When orthorhombic LaOS (space group Cmce, No. 64) (sheared by +3.6% between the [100] and [001] axes) is calculated with B3PW91, the calculated band gap is 2.96 eV. When unstrained LaOS (Cmce) is measured, the band gap is 2.56 eV (powder, diffuse reflectance).
When Ba4Zn2PNAs2 (space group Pm) (-1.5% biaxial strain in the (001) plane, other dimensions held) is calculated with evGW0@PBEsol (remark: doubtful: the step to a band edge, which was taken from another method's bands, may not hold here), the calculated band gap is 1.01 eV.
When Ge3Cl2Br4 (space group P-3m1) (+3.6% biaxial strain in the (0001) plane, other dimensions held) is calculated with HSE06, the calculated band gap is 3.01 eV.
We ran MS-B86bl on rhombohedral Mg₃CdPbO₆ (magnesium cadmium lead oxide) (space group R3m, No. 160) and found that its calculated band gap is 0.00 eV.
We ran LDA on NbV4Rh (space group F-43m) (+1.5% uniaxial strain along [001]) and found that its calculated band gap is 0.00 eV.
We ran PBE0 on CrSiS3 (space group R-3) (remark: not the ground state) and found that its calculated band gap is 2.75 eV.
We ran HSE06 on monoclinic Mg₈O₁₆Si₃Ti (space group Pm, No. 6) and found that its calculated band gap is 6.47 eV.
We ran HISS on orthorhombic InMg₃Pb₂Pd₂Ru (space group Amm2, No. 38) (lattice parameters set to Mg₃RuPd₂InGe₂ values) and found that its calculated band gap is 0.00 eV.
When rutile F₂Mg (+1% equibiaxial strain in (110)) is calculated with HSE06, the calculated band gap is 9.34 eV. As measured, unstrained F2Mg (P42/mnm) has an optical gap of 11.8 eV (single crystal, approximate one-photon absorption edge).
We ran GW (G0W0@r²SCAN) on Ag2ZnSiSSe3 (space group Cm) (+2.4% biaxial strain in the (001) plane, other dimensions held) and found that its calculated band gap is 1.77 eV.
We ran HSE06 on triclinic GaOSe (space group P1, No. 1) and found that its calculated band gap is 0.00 eV.
When rhombohedral Al₅As₄In₂P₃ (space group R3m, No. 160) (at a pressure of 2 GPa) is calculated with PBEsol, the calculated band gap is 0.61 eV.
We ran PBEsol on orthorhombic intermetallic Ni₂AgSn (space group Amm2, No. 38) and found that its calculated band gap is 0.00 eV.
We ran SCAN0 on monoclinic C₁₄H₂₄CoN₂O₁₅P₄ (space group C2/c, No. 15) (remark: doubtful: the run may have ended in a false, metastable or unconverged electronic or spin state) and found that its calculated band gap is 4.36 eV.
We ran HSEsol on NbCoSe2 (space group P-4m2) (+2.4% biaxial strain in the (001) plane) and found that its calculated band gap is 0.00 eV.
We ran r2SCAN on tetragonal RbAgBr₃ (rubidium silver bromide) (space group I4/m, No. 87) and found that its calculated band gap is 0.00 eV.
When BaCo2H6 (space group P6/mmm) is calculated with r2SCAN, the calculated band gap is 0.00 eV.
We ran rev-vdW-DF2 on Ge2S2SeTe (space group Pm) and found that its calculated band gap is 0.00 eV.
We ran PBEsol on cubic S₂Ti (space group Fd-3m, No. 227) (sheared by +1.12% between the [001] and [110] axes) and found that its calculated band gap is 0.00 eV. In experiments on unstrained S2Ti (1T, P-3m1), the band gap is 0.17 eV.
We ran HSEsol on monoclinic ordered Sc₃Sn₀.₅Ge₀.₅O₂ (space group C2/m, No. 12) and found that its calculated band gap is 0.00 eV.
We ran SCAN on monoclinic intermetallic TaNb₂Ni₂Al₇ (space group Cm, No. 8) (at a pressure of 8 GPa) and found that its calculated band gap is 0.00 eV.
When Nb2TaMo (space group Fm-3m) is calculated with HSEsol, the calculated band gap is 0.00 eV.
When Y2Ni2Zn (space group Immm) (+1.5% shear strain between [100] and [010]) is calculated with HSE06, the calculated band gap is 0.00 eV.
When orthorhombic ordered ZrS₀.₅Se₀.₅Te (space group Pmm2, No. 25) is calculated with HSE06, the calculated band gap is 0.00 eV.